Relaxed structures from a DFT study of interstitial Mo in WSe2 (P63/mmc)

They can include metastable forms and reference structures, such as a clean host or a free molecule. Learned potentials proposed many of the starting structures, and made any amorphous part.

A periodic cell (MoSe36W18, charge +3, net moment 3 μB), relaxed in HSE06:
55
Lattice="9.9001 0 0 4.95 8.5737 0 0 0 13.1509" pbc="T T T"
Se 1.657 0.921 1.711
Se 4.952 0.921 1.668
Se 8.243 0.923 1.704
Se 3.301 3.781 1.664
Se 6.608 3.783 1.654
Se 9.903 3.787 1.675
Se 4.951 6.636 1.699
Se 8.259 6.633 1.677
Se 11.546 6.634 1.68
W 3.318 1.884 3.318
W 6.577 1.888 3.317
W 9.892 1.89 3.345
W 4.952 4.702 3.314
W 8.242 4.723 3.323
W 11.551 4.723 3.325
W 6.613 7.569 3.346
W 9.896 7.589 3.327
W 13.179 7.574 3.347
Se 1.665 0.929 4.973
Se 4.955 0.932 4.979
Se 8.237 0.93 4.977
Se 3.313 3.778 4.978
Se 6.594 3.776 4.979
Se 9.901 3.788 4.984
Se 4.951 6.619 4.977
Se 8.261 6.629 4.986
Se 11.543 6.631 4.987
Se 3.306 1.906 8.15
Se 6.589 1.908 8.152
Se 9.898 1.918 8.161
Se 4.948 4.749 8.153
Se 8.255 4.761 8.157
Se 11.537 4.76 8.159
Se 6.613 7.607 8.16
Se 9.895 7.605 8.158
Se 13.185 7.608 8.164
W 4.954 0.948 9.81
W 1.671 0.963 9.79
W 8.237 0.968 9.791
W 3.299 3.814 9.812
W 6.607 3.814 9.814
W 9.898 3.835 9.823
W 4.957 6.647 9.792
W 8.272 6.649 9.82
W 11.532 6.654 9.819
Se 9.9 1.902 11.437
Se 6.607 7.613 11.434
Se 13.192 7.615 11.426
Se 3.303 1.903 11.457
Se 6.59 1.903 11.46
Se 4.947 4.75 11.462
Se 8.242 4.754 11.483
Se 11.549 4.756 11.473
Se 9.897 7.617 11.469
Mo 4.949 8.557 13.144

A periodic cell (MoSe36W18, charge +1, net moment 3 μB), relaxed in HSE06:
{"group": "P-1", "cell": {"a": 9.9, "b": 9.9, "c": 13.151, "alpha": 90.0, "beta": 90.0, "gamma": 120.0}, "sites": [["Mo", "1h", 0.5, 0.5, 0.5], ["Se", "2i", 0.0509, 0.2751, 0.1169], ["Se", "2i", 0.0555, 0.2771, 0.3694], ["Se", "2i", 0.0555, 0.6107, 0.3704], ["Se", "2i", 0.0561, 0.9438, 0.3694], ["Se", "2i", 0.0568, 0.9448, 0.1184], ["Se", "2i", 0.0572, 0.6108, 0.1186], ["Se", "2i", 0.2728, 0.3879, 0.632], ["Se", "2i", 0.276, 0.3884, 0.882], ["Se", "2i", 0.2777, 0.0564, 0.6298], ["Se", "2i", 0.2779, 0.0554, 0.8809], ["Se", "2i", 0.278, 0.7233, 0.8808], ["Se", "2i", 0.2782, 0.722, 0.6297], ["Se", "2i", 0.3867, 0.2787, 0.3665], ["Se", "2i", 0.3873, 0.6051, 0.3662], ["Se", "2i", 0.3888, 0.2757, 0.1176], ["Se", "2i", 0.3891, 0.9435, 0.1192], ["Se", "2i", 0.3891, 0.9445, 0.3711], ["Se", "2i", 0.3892, 0.6125, 0.1185], ["W", "2i", 0.052, 0.2761, 0.7572], ["W", "2i", 0.0553, 0.9439, 0.7557], ["W", "2i", 0.0555, 0.611, 0.7555], ["W", "2i", 0.2732, 0.3864, 0.2397], ["W", "2i", 0.2778, 0.7241, 0.2455], ["W", "2i", 0.2783, 0.0545, 0.2443], ["W", "2i", 0.3866, 0.2765, 0.7566], ["W", "2i", 0.3875, 0.6103, 0.757], ["W", "2i", 0.3891, 0.9442, 0.7547]]}

A periodic cell (MoSe36W18, charge +1, net moment 5 μB), relaxed in HSE06:
{"group": "P-1", "cell": {"a": 9.9, "b": 9.9, "c": 13.151, "alpha": 90.0, "beta": 90.0, "gamma": 120.0}, "sites": [["Mo", "1h", 0.5, 0.5, 0.5], ["Se", "2i", 0.0548, 0.2767, 0.1179], ["Se", "2i", 0.0548, 0.6089, 0.1158], ["Se", "2i", 0.0554, 0.9446, 0.1162], ["Se", "2i", 0.0556, 0.2771, 0.3693], ["Se", "2i", 0.0561, 0.6112, 0.3682], ["Se", "2i", 0.0562, 0.9431, 0.368], ["Se", "2i", 0.2715, 0.3867, 0.6337], ["Se", "2i", 0.2773, 0.3891, 0.8825], ["Se", "2i", 0.2774, 0.0554, 0.8818], ["Se", "2i", 0.2775, 0.056, 0.6306], ["Se", "2i", 0.2775, 0.7232, 0.8819], ["Se", "2i", 0.2775, 0.7228, 0.6308], ["Se", "2i", 0.3855, 0.6134, 0.3662], ["Se", "2i", 0.3862, 0.2718, 0.3662], ["Se", "2i", 0.3879, 0.9431, 0.3682], ["Se", "2i", 0.3889, 0.2771, 0.1176], ["Se", "2i", 0.389, 0.6111, 0.1175], ["Se", "2i", 0.3901, 0.9447, 0.1161], ["W", "2i", 0.0519, 0.2762, 0.7591], ["W", "2i", 0.055, 0.9443, 0.7564], ["W", "2i", 0.0551, 0.6107, 0.7566], ["W", "2i", 0.2762, 0.7241, 0.2408], ["W", "2i", 0.2766, 0.3885, 0.2425], ["W", "2i", 0.2768, 0.0529, 0.2412], ["W", "2i", 0.3878, 0.2762, 0.7573], ["W", "2i", 0.3878, 0.6113, 0.7574], ["W", "2i", 0.389, 0.9444, 0.7563]]}

A periodic cell (MoSe36W18, net moment 4 μB), relaxed in HSE06 with forces of up to 0.46 eV/Å left:
55
Lattice="9.9001 0 0 4.95 8.5737 0 0 0 13.1509" pbc="T T T"
Se 1.675 0.934 1.528
Se 8.226 0.933 1.527
Se 3.325 3.797 1.528
Se 6.572 3.792 1.526
Se 9.899 3.806 1.527
Se 8.249 6.696 1.524
Se 11.557 6.691 1.53
Se 4.948 0.946 1.571
Se 4.953 6.667 1.567
W 9.894 1.841 3.142
W 8.195 4.782 3.139
W 11.585 4.777 3.145
W 3.282 1.904 3.2
W 6.603 1.899 3.2
W 4.943 4.741 3.199
W 6.609 7.62 3.197
W 9.895 7.594 3.2
W 13.184 7.619 3.2
Se 9.891 3.808 4.659
Se 4.951 0.947 4.841
Se 1.639 0.956 4.842
Se 8.266 0.959 4.843
Se 3.287 3.818 4.842
Se 6.616 3.816 4.84
Se 8.25 6.649 4.841
Se 11.556 6.646 4.843
Se 4.955 6.666 4.838
Mo 9.933 3.85 7.086
Se 9.832 1.755 8.345
Se 3.275 1.909 8.333
Se 8.057 4.815 8.332
Se 11.758 4.902 8.273
Se 9.868 7.631 8.332
Se 13.17 7.633 8.35
Se 6.558 1.902 8.354
Se 4.923 4.764 8.355
Se 6.574 7.634 8.353
W 9.874 3.825 9.892
W 8.19 0.943 10.015
W 1.66 0.968 10.007
W 4.915 0.957 9.992
W 3.315 3.793 10.014
W 6.547 3.799 10.015
W 4.925 6.684 9.994
W 8.238 6.703 10.003
W 11.527 6.725 10.009
Se 9.872 1.949 11.599
Se 8.255 4.755 11.599
Se 11.488 4.751 11.587
Se 6.579 7.631 11.642
Se 3.282 1.902 11.66
Se 6.545 1.895 11.661
Se 4.919 4.779 11.66
Se 9.867 7.636 11.652
Se 13.177 7.619 11.662

A periodic cell (MoSe36W18, charge -1, net moment 3 μB), relaxed in HSE06:
55
Lattice="9.9001 0 0 4.95 8.5737 0 0 0 13.1509" pbc="T T T"
Se 1.652 0.942 1.51
Se 4.913 0.937 1.511
Se 8.232 0.942 1.517
Se 3.284 3.807 1.548
Se 6.585 3.825 1.514
Se 9.885 3.825 1.514
Se 4.958 6.647 1.508
Se 11.505 6.648 1.508
Se 8.228 6.659 1.557
W 6.538 1.915 3.138
W 9.917 1.915 3.137
W 13.18 7.549 3.129
W 3.278 1.882 3.183
W 8.229 4.732 3.19
W 4.945 4.76 3.181
W 11.515 4.76 3.184
W 6.562 7.624 3.186
W 9.885 7.618 3.186
Se 8.236 0.914 4.685
Se 1.617 0.961 4.837
Se 4.947 0.956 4.835
Se 3.286 3.808 4.828
Se 6.583 3.787 4.836
Se 9.886 3.785 4.837
Se 4.922 6.665 4.832
Se 8.229 6.664 4.832
Se 11.545 6.671 4.83
Mo 8.223 1.142 7.089
Se 6.32 1.985 8.227
Se 10.116 2.026 8.216
Se 13.132 7.55 8.226
Se 3.261 1.895 8.316
Se 4.896 4.789 8.301
Se 8.204 4.761 8.277
Se 11.511 4.798 8.312
Se 6.559 7.629 8.288
Se 9.835 7.627 8.292
W 8.201 0.974 9.866
W 3.265 3.82 9.947
W 6.56 3.844 9.947
W 8.2 6.665 9.942
W 1.652 0.931 9.983
W 4.868 0.923 9.992
W 9.859 3.86 9.957
W 4.928 6.701 9.951
W 11.47 6.707 9.963
Se 9.823 1.897 11.549
Se 3.253 1.925 11.633
Se 6.579 1.899 11.559
Se 4.906 4.783 11.589
Se 8.199 4.767 11.6
Se 11.513 4.781 11.597
Se 6.559 7.605 11.615
Se 9.826 7.599 11.627
Se 13.153 7.667 11.556

A periodic cell (MoSe36W18, charge -2, net moment 2 μB), relaxed in HSE06:
55
Lattice="9.9001 0 0 4.95 8.5737 0 0 0 13.1509" pbc="T T T"
Mo 3.25 1.867 0.481
Se 1.472 0.874 1.688
Se 5.054 0.942 1.714
Se 6.604 3.814 1.738
Se 9.917 3.81 1.743
Se 3.325 3.874 1.715
Se 8.255 6.685 1.738
Se 11.56 6.665 1.738
Se 8.239 0.973 1.763
Se 4.949 6.646 1.75
W 3.306 1.892 3.402
W 6.611 1.939 3.428
W 9.868 1.918 3.424
W 4.975 4.751 3.417
W 8.254 4.765 3.385
W 11.542 4.768 3.408
W 6.584 7.598 3.403
W 9.909 7.613 3.397
W 13.194 7.617 3.39
Se 1.659 0.959 5.03
Se 4.949 0.955 5.038
Se 3.302 3.798 5.036
Se 8.258 6.673 5.037
Se 11.557 6.676 5.045
Se 8.245 0.944 5.065
Se 6.633 3.836 5.071
Se 9.895 3.828 5.054
Se 4.945 6.671 5.052
Se 3.302 1.906 8.102
Se 6.63 1.923 8.094
Se 9.875 1.912 8.098
Se 4.983 4.774 8.1
Se 11.519 4.775 8.098
Se 6.59 7.596 8.096
Se 9.902 7.586 8.094
Se 13.197 7.618 8.146
Se 8.257 4.766 8.156
W 1.61 0.93 9.715
W 5.006 0.922 9.706
W 3.302 3.873 9.713
W 8.251 0.976 9.777
W 6.594 3.802 9.778
W 9.927 3.792 9.779
W 4.971 6.662 9.776
W 8.248 6.707 9.777
W 11.531 6.658 9.771
Se 3.313 1.905 11.296
Se 6.569 1.892 11.428
Se 9.925 1.882 11.434
Se 4.93 4.745 11.425
Se 11.571 4.749 11.427
Se 8.253 4.768 11.416
Se 9.899 7.647 11.425
Se 13.194 7.618 11.416
Se 6.593 7.654 11.432

A periodic cell (MoSe36W18, charge -3, net moment 1 μB), relaxed in HSE06:
55
Lattice="9.9001 0 0 4.95 8.5737 0 0 0 13.1509" pbc="T T T"
Mo 3.278 1.878 0.518
Se 1.434 0.855 1.627
Se 5.098 0.925 1.673
Se 6.608 3.816 1.732
Se 9.909 3.809 1.73
Se 3.331 3.91 1.682
Se 8.251 6.68 1.727
Se 11.557 6.66 1.741
Se 8.233 0.978 1.773
Se 4.948 6.641 1.756
W 3.3 1.892 3.348
W 9.876 1.928 3.419
W 6.607 1.96 3.437
W 4.994 4.743 3.427
W 8.254 4.765 3.386
W 11.532 4.755 3.403
W 6.592 7.6 3.399
W 9.897 7.608 3.391
W 13.192 7.612 3.388
Se 1.676 0.968 5.013
Se 4.927 0.962 5.021
Se 3.301 3.78 5.019
Se 4.949 6.674 5.048
Se 8.253 6.675 5.036
Se 11.549 6.671 5.037
Se 8.248 0.945 5.059
Se 6.639 3.84 5.085
Se 9.893 3.823 5.056
Se 3.301 1.905 8.115
Se 6.625 1.925 8.101
Se 9.872 1.912 8.096
Se 4.979 4.769 8.111
Se 11.525 4.775 8.105
Se 6.586 7.594 8.091
Se 9.905 7.589 8.099
Se 8.261 4.769 8.166
Se 13.195 7.619 8.15
W 1.602 0.92 9.714
W 5.003 0.918 9.719
W 3.296 3.869 9.728
W 8.25 0.978 9.78
W 6.598 3.802 9.784
W 9.936 3.786 9.785
W 4.973 6.663 9.78
W 8.243 6.719 9.781
W 11.531 6.657 9.777
Se 3.292 1.889 11.333
Se 6.569 1.895 11.436
Se 9.931 1.879 11.442
Se 4.933 4.746 11.432
Se 11.572 4.749 11.441
Se 8.261 4.773 11.418
Se 9.898 7.649 11.437
Se 13.196 7.621 11.424
Se 6.594 7.66 11.443

A periodic cell (MoSe36W18, charge +4), relaxed in HSE06:
55
Lattice="9.9001 0 0 4.95 8.5737 0 0 0 13.1509" pbc="T T T"
Se 6.603 3.785 1.646
Se 1.643 0.896 1.707
Se 4.945 0.916 1.667
Se 8.257 0.929 1.686
Se 3.296 3.777 1.654
Se 9.903 3.796 1.676
Se 8.261 6.631 1.68
Se 11.545 6.632 1.685
Se 4.969 6.655 1.696
W 3.298 1.876 3.316
W 6.594 1.875 3.306
W 9.892 1.909 3.344
W 4.945 4.709 3.306
W 8.231 4.719 3.326
W 11.561 4.719 3.329
W 9.895 7.592 3.329
W 13.177 7.579 3.338
W 6.626 7.565 3.357
Se 1.657 0.93 4.975
Se 4.955 0.941 4.965
Se 8.24 0.93 4.974
Se 3.318 3.774 4.972
Se 6.586 3.769 4.965
Se 9.9 3.792 4.986
Se 4.948 6.621 4.97
Se 8.267 6.623 4.992
Se 11.549 6.634 4.98
Se 3.306 1.904 8.15
Se 6.583 1.911 8.147
Se 9.902 1.916 8.167
Se 4.949 4.747 8.154
Se 8.26 4.768 8.172
Se 11.534 4.765 8.166
Se 6.609 7.609 8.162
Se 9.897 7.595 8.172
Se 13.193 7.607 8.164
W 4.954 0.941 9.809
W 1.681 0.963 9.795
W 8.226 0.97 9.784
W 3.288 3.814 9.807
W 6.612 3.816 9.813
W 9.902 3.831 9.827
W 4.96 6.633 9.796
W 8.255 6.662 9.83
W 11.552 6.66 9.826
Se 9.885 1.884 11.433
Se 13.201 7.633 11.434
Se 3.309 1.905 11.458
Se 6.586 1.905 11.459
Se 4.944 4.743 11.461
Se 8.243 4.753 11.488
Se 11.551 4.755 11.481
Se 6.595 7.615 11.451
Se 9.902 7.619 11.473
Mo 4.945 8.564 13.138

A periodic cell (MoSe36W18, charge -4), relaxed in HSE06:
55
Lattice="9.9001 0 0 4.95 8.5737 0 0 0 13.1509" pbc="T T T"
Mo 3.278 1.896 0.514
Se 1.503 0.874 1.626
Se 5.068 0.907 1.648
Se 3.32 3.932 1.648
Se 6.605 3.814 1.72
Se 9.918 3.804 1.726
Se 8.254 6.687 1.732
Se 8.246 0.986 1.773
Se 4.969 6.654 1.766
Se 11.543 6.66 1.764
W 3.294 1.901 3.342
W 9.885 1.945 3.428
W 6.592 1.959 3.421
W 4.988 4.735 3.418
W 11.521 4.748 3.42
W 8.254 4.763 3.384
W 6.619 7.588 3.426
W 9.877 7.593 3.421
W 13.193 7.613 3.385
Se 8.238 0.943 5.047
Se 1.677 0.97 5.017
Se 4.92 0.965 5.018
Se 3.301 3.778 5.021
Se 4.938 6.666 5.047
Se 11.562 6.673 5.046
Se 6.63 3.831 5.075
Se 9.884 3.823 5.065
Se 8.251 6.654 5.061
Se 3.301 1.905 8.114
Se 6.624 1.924 8.096
Se 9.872 1.906 8.089
Se 4.984 4.767 8.105
Se 11.52 4.775 8.098
Se 6.58 7.597 8.085
Se 9.907 7.587 8.092
Se 8.264 4.77 8.174
Se 13.195 7.62 8.154
W 1.599 0.92 9.714
W 5.004 0.912 9.714
W 3.295 3.875 9.718
W 8.249 0.985 9.781
W 6.594 3.796 9.783
W 9.945 3.77 9.785
W 4.977 6.659 9.778
W 8.241 6.737 9.778
W 11.525 6.653 9.774
Se 3.298 1.903 11.343
Se 6.562 1.895 11.441
Se 4.931 4.739 11.433
Se 11.576 4.744 11.442
Se 8.264 4.776 11.409
Se 13.195 7.619 11.421
Se 6.591 7.665 11.449
Se 9.898 7.652 11.44
Se 9.935 1.874 11.453

A periodic cell (MoSe36W18, charge +6), relaxed in HSE06 with forces of up to 0.12 eV/Å left:
55
Lattice="9.9001 0 0 4.95 8.5737 0 0 0 13.1509" pbc="T T T"
Mo 14.754 8.521 0.092
Se 1.644 0.917 1.696
Se 4.945 0.918 1.668
Se 8.245 0.995 1.702
Se 3.299 3.77 1.666
Se 6.613 3.778 1.655
Se 9.904 3.794 1.686
Se 5.01 6.595 1.676
Se 8.27 6.626 1.69
Se 11.532 6.621 1.677
W 3.298 1.871 3.318
W 6.569 1.886 3.323
W 4.952 4.701 3.313
W 8.237 4.717 3.336
W 11.558 4.714 3.329
W 6.622 7.564 3.346
W 9.897 7.602 3.332
W 13.187 7.573 3.287
W 9.899 1.908 3.356
Se 1.66 0.925 4.976
Se 4.946 0.937 4.978
Se 8.239 0.918 4.953
Se 3.313 3.775 4.971
Se 6.587 3.775 4.979
Se 9.906 3.796 4.993
Se 4.943 6.629 4.955
Se 8.261 6.637 4.985
Se 11.573 6.65 4.96
Se 6.587 1.911 8.144
Se 4.956 4.734 8.134
Se 3.302 1.899 8.153
Se 9.902 1.914 8.171
Se 8.279 4.772 8.179
Se 11.523 4.763 8.171
Se 6.61 7.613 8.176
Se 9.892 7.589 8.158
Se 13.191 7.612 8.17
W 4.955 0.93 9.793
W 1.679 0.974 9.794
W 8.218 0.987 9.784
W 3.298 3.822 9.795
W 6.628 3.83 9.8
W 9.908 3.808 9.838
W 4.96 6.615 9.774
W 8.266 6.672 9.831
W 11.544 6.67 9.814
Se 3.313 1.909 11.441
Se 6.582 1.912 11.446
Se 13.233 7.624 11.42
Se 9.89 1.859 11.474
Se 4.953 4.742 11.455
Se 8.247 4.766 11.486
Se 11.56 4.766 11.465
Se 6.548 7.627 11.455
Se 9.904 7.626 11.474

A periodic cell (MoSe36W18, charge +4, net moment 2 μB), relaxed in HSE06:
55
Lattice="9.9001 0 0 4.95 8.5737 0 0 0 13.1509" pbc="T T T"
Se 1.651 0.915 1.73
Se 4.952 0.919 1.69
Se 8.248 0.917 1.722
Se 3.301 3.78 1.685
Se 6.608 3.782 1.673
Se 9.903 3.789 1.7
Se 4.949 6.644 1.719
Se 8.261 6.632 1.703
Se 11.545 6.632 1.707
W 3.314 1.882 3.339
W 6.582 1.885 3.337
W 4.952 4.706 3.333
W 8.239 4.721 3.349
W 9.893 1.894 3.368
W 11.554 4.722 3.353
W 6.614 7.567 3.371
W 9.896 7.592 3.355
W 13.176 7.572 3.373
Se 1.664 0.93 4.99
Se 4.955 0.938 4.996
Se 8.239 0.931 4.994
Se 3.316 3.778 4.994
Se 6.592 3.775 4.995
Se 9.902 3.79 5.004
Se 4.952 6.62 4.995
Se 8.261 6.63 5.007
Se 11.543 6.632 5.009
Se 3.307 1.906 8.129
Se 6.588 1.907 8.13
Se 9.898 1.917 8.142
Se 4.948 4.747 8.133
Se 8.257 4.762 8.142
Se 11.533 4.76 8.143
Se 6.611 7.606 8.142
Se 9.894 7.599 8.141
Se 13.186 7.607 8.147
W 4.954 0.945 9.782
W 1.673 0.964 9.764
W 8.235 0.969 9.766
W 3.296 3.815 9.784
W 6.611 3.816 9.788
W 9.897 3.832 9.803
W 4.957 6.643 9.769
W 8.268 6.652 9.8
W 11.536 6.656 9.798
Se 3.305 1.905 11.43
Se 6.589 1.905 11.434
Se 9.901 1.893 11.417
Se 4.947 4.748 11.437
Se 6.601 7.62 11.417
Se 9.897 7.618 11.447
Se 13.199 7.621 11.407
Se 8.241 4.756 11.464
Se 11.548 4.757 11.452
Mo 4.949 8.558 13.144

A periodic cell (MoSe36W18, charge +6, net moment 2 μB), relaxed in HSE06:
55
Lattice="9.9001 0 0 4.95 8.5737 0 0 0 13.1509" pbc="T T T"
Mo 4.952 8.558 0.007
Se 4.951 0.919 1.723
Se 3.299 3.78 1.721
Se 6.609 3.781 1.707
Se 9.904 3.789 1.738
Se 8.261 6.632 1.742
Se 11.544 6.632 1.742
Se 1.649 0.916 1.763
Se 8.253 0.916 1.756
Se 4.948 6.644 1.752
W 3.316 1.883 3.375
W 6.575 1.888 3.372
W 9.894 1.891 3.407
W 4.953 4.702 3.368
W 8.239 4.719 3.387
W 11.551 4.723 3.39
W 6.609 7.569 3.408
W 9.897 7.592 3.39
W 13.176 7.571 3.41
Se 1.666 0.93 5.015
Se 4.956 0.94 5.021
Se 8.239 0.934 5.013
Se 3.32 3.776 5.018
Se 6.591 3.774 5.02
Se 9.903 3.791 5.031
Se 4.953 6.618 5.017
Se 8.262 6.632 5.028
Se 11.544 6.633 5.035
Se 3.311 1.907 8.094
Se 6.582 1.91 8.092
Se 9.898 1.917 8.108
Se 4.95 4.738 8.089
Se 8.263 4.766 8.107
Se 11.528 4.764 8.107
Se 6.61 7.604 8.113
Se 9.896 7.591 8.104
Se 13.189 7.61 8.116
W 4.954 0.931 9.746
W 1.68 0.972 9.729
W 8.218 0.981 9.732
W 4.956 6.619 9.731
W 3.285 3.821 9.75
W 6.623 3.826 9.755
W 9.897 3.826 9.771
W 8.266 6.653 9.771
W 11.54 6.66 9.765
Se 3.311 1.909 11.399
Se 6.58 1.911 11.408
Se 9.9 1.885 11.388
Se 4.947 4.74 11.413
Se 8.245 4.759 11.44
Se 11.548 4.762 11.427
Se 6.586 7.623 11.38
Se 9.9 7.617 11.427
Se 13.212 7.627 11.375

A periodic cell (MoSe36W18, charge +2, net moment 2 μB), relaxed in HSE06:
55
Lattice="9.9001 0 0 4.95 8.5737 0 0 0 13.1509" pbc="T T T"
Se 4.946 0.957 1.685
Se 8.258 0.969 1.73
Se 3.295 3.818 1.678
Se 6.604 3.822 1.677
Se 9.901 3.813 1.697
Se 4.983 6.696 1.747
Se 8.248 6.676 1.705
Se 11.553 6.678 1.697
Se 1.638 0.923 1.75
W 3.305 1.919 3.332
W 6.577 1.92 3.332
W 4.943 4.744 3.33
W 8.246 4.762 3.345
W 11.547 4.763 3.34
W 9.896 7.624 3.345
W 9.894 1.925 3.378
W 6.624 7.601 3.41
W 13.185 7.615 3.37
Se 1.669 0.973 5.012
Se 4.949 0.969 4.99
Se 8.231 0.968 5
Se 3.305 3.815 4.989
Se 6.59 3.812 4.991
Se 9.903 3.83 5.006
Se 4.943 6.649 5.011
Se 8.282 6.657 5.021
Se 11.544 6.669 5.002
Se 3.305 1.905 8.142
Se 6.567 1.917 8.123
Se 9.907 1.925 8.133
Se 4.946 4.743 8.138
Se 6.619 7.606 8.144
Se 13.181 7.601 8.132
Se 8.259 4.761 8.153
Se 11.544 4.759 8.155
Se 9.9 7.604 8.155
W 8.226 0.973 9.734
W 4.954 0.95 9.799
W 1.665 0.959 9.774
W 3.303 3.811 9.804
W 6.604 3.811 9.799
W 9.906 3.829 9.815
W 4.955 6.648 9.766
W 8.272 6.653 9.812
W 11.544 6.655 9.812
Se 3.297 1.896 11.447
Se 6.601 1.898 11.439
Se 9.867 1.878 11.397
Se 4.949 4.76 11.447
Se 6.591 7.605 11.414
Se 13.212 7.651 11.393
Se 8.246 4.752 11.468
Se 11.555 4.755 11.467
Se 9.904 7.617 11.46
Mo 4.949 8.573 13.148

A periodic cell (MoSe36W18, charge +2, net moment 4 μB), relaxed in HSE06:
{"group": "P-1", "cell": {"a": 9.9, "b": 9.9, "c": 13.151, "alpha": 90.0, "beta": 90.0, "gamma": 120.0}, "sites": [["Mo", "1h", 0.5, 0.5, 0.5], ["Se", "2i", 0.0543, 0.9433, 0.1178], ["Se", "2i", 0.0545, 0.2775, 0.1187], ["Se", "2i", 0.0557, 0.2774, 0.3702], ["Se", "2i", 0.0557, 0.611, 0.3712], ["Se", "2i", 0.0563, 0.6115, 0.1187], ["Se", "2i", 0.0564, 0.9444, 0.3698], ["Se", "2i", 0.2752, 0.3889, 0.6326], ["Se", "2i", 0.2763, 0.3884, 0.8811], ["Se", "2i", 0.2767, 0.7225, 0.8811], ["Se", "2i", 0.277, 0.0543, 0.8813], ["Se", "2i", 0.2771, 0.0549, 0.6299], ["Se", "2i", 0.2776, 0.7224, 0.6298], ["Se", "2i", 0.3858, 0.2703, 0.3665], ["Se", "2i", 0.3882, 0.2758, 0.1179], ["Se", "2i", 0.3883, 0.6105, 0.3673], ["Se", "2i", 0.3886, 0.6117, 0.1193], ["Se", "2i", 0.3888, 0.9447, 0.3702], ["Se", "2i", 0.3894, 0.943, 0.118], ["W", "2i", 0.0524, 0.2762, 0.7557], ["W", "2i", 0.0547, 0.6097, 0.7549], ["W", "2i", 0.0549, 0.9439, 0.7555], ["W", "2i", 0.2761, 0.0519, 0.2424], ["W", "2i", 0.2763, 0.3872, 0.243], ["W", "2i", 0.2766, 0.7239, 0.2449], ["W", "2i", 0.387, 0.2751, 0.7567], ["W", "2i", 0.3885, 0.6123, 0.757], ["W", "2i", 0.3888, 0.9439, 0.7553]]}

A periodic cell (MoSe36W18), relaxed in HSE06:
55
Lattice="9.9001 0 0 4.95 8.5737 0 0 0 13.1509" pbc="T T T"
Se 4.954 0.951 1.684
Se 3.296 3.822 1.685
Se 6.613 3.825 1.681
Se 9.902 3.792 1.713
Se 8.232 6.685 1.715
Se 11.571 6.686 1.72
Se 1.575 0.912 1.776
Se 8.326 0.912 1.773
Se 4.95 6.763 1.772
W 3.301 1.906 3.325
W 6.595 1.909 3.325
W 4.948 4.764 3.325
W 9.893 1.941 3.442
W 8.26 4.77 3.353
W 11.538 4.764 3.354
W 6.625 7.601 3.444
W 9.893 7.618 3.354
W 13.169 7.605 3.445
Se 1.685 0.976 5.04
Se 4.955 0.972 4.981
Se 8.22 0.977 5.043
Se 3.314 3.811 4.98
Se 6.595 3.812 4.978
Se 9.904 3.856 5.037
Se 4.952 6.637 5.045
Se 8.291 6.653 5.038
Se 11.51 6.651 5.037
Se 3.338 1.923 8.11
Se 6.557 1.921 8.105
Se 9.9 1.937 8.099
Se 4.945 4.717 8.106
Se 6.631 7.598 8.101
Se 13.166 7.598 8.104
Se 8.255 4.762 8.166
Se 11.535 4.763 8.164
Se 9.895 7.602 8.163
W 1.68 0.968 9.703
W 8.225 0.976 9.698
W 4.959 6.632 9.701
W 4.957 0.955 9.791
W 3.312 3.811 9.791
W 6.589 3.803 9.79
W 9.901 3.81 9.819
W 8.254 6.665 9.819
W 11.549 6.667 9.819
Se 9.898 1.813 11.373
Se 3.28 1.889 11.425
Se 6.618 1.889 11.429
Se 4.949 4.782 11.431
Se 6.525 7.659 11.373
Se 13.278 7.664 11.365
Se 8.236 4.748 11.463
Se 11.554 4.753 11.46
Se 9.897 7.622 11.461
Mo 14.837 8.567 13.147

A periodic cell (MoSe36W18, net moment 2 μB), relaxed in HSE06:
55
Lattice="9.9001 0 0 4.95 8.5737 0 0 0 13.1509" pbc="T T T"
Se 1.683 0.93 1.52
Se 8.219 0.93 1.521
Se 3.328 3.799 1.526
Se 6.572 3.791 1.525
Se 9.899 3.805 1.519
Se 8.251 6.697 1.524
Se 11.554 6.692 1.528
Se 4.948 0.948 1.571
Se 4.952 6.668 1.567
W 9.898 1.832 3.127
W 8.197 4.785 3.133
W 11.589 4.778 3.138
W 3.283 1.909 3.201
W 6.605 1.902 3.201
W 4.947 4.743 3.202
W 6.613 7.622 3.198
W 9.897 7.597 3.201
W 13.184 7.621 3.201
Se 9.895 3.793 4.657
Se 4.949 0.95 4.845
Se 1.634 0.959 4.843
Se 8.271 0.962 4.843
Se 3.284 3.822 4.847
Se 6.621 3.818 4.845
Se 8.252 6.646 4.845
Se 11.553 6.643 4.846
Se 4.954 6.669 4.843
Mo 9.88 3.833 7.024
Se 3.26 1.915 8.328
Se 6.579 1.916 8.325
Se 4.927 4.759 8.33
Se 6.572 7.626 8.32
Se 9.868 7.612 8.332
Se 13.169 7.634 8.33
Se 9.868 1.875 8.372
Se 8.169 4.796 8.363
Se 11.586 4.807 8.372
W 1.641 0.946 9.99
W 4.927 0.962 9.963
W 8.21 0.958 9.991
W 3.301 3.814 9.994
W 6.565 3.811 9.993
W 4.931 6.679 9.972
W 8.214 6.701 9.997
W 11.535 6.706 9.998
W 9.883 3.824 10.05
Se 3.284 1.901 11.632
Se 6.554 1.9 11.636
Se 9.875 1.891 11.641
Se 4.928 4.779 11.64
Se 8.208 4.78 11.644
Se 11.546 4.783 11.645
Se 6.557 7.622 11.641
Se 9.871 7.641 11.634
Se 13.19 7.628 11.639
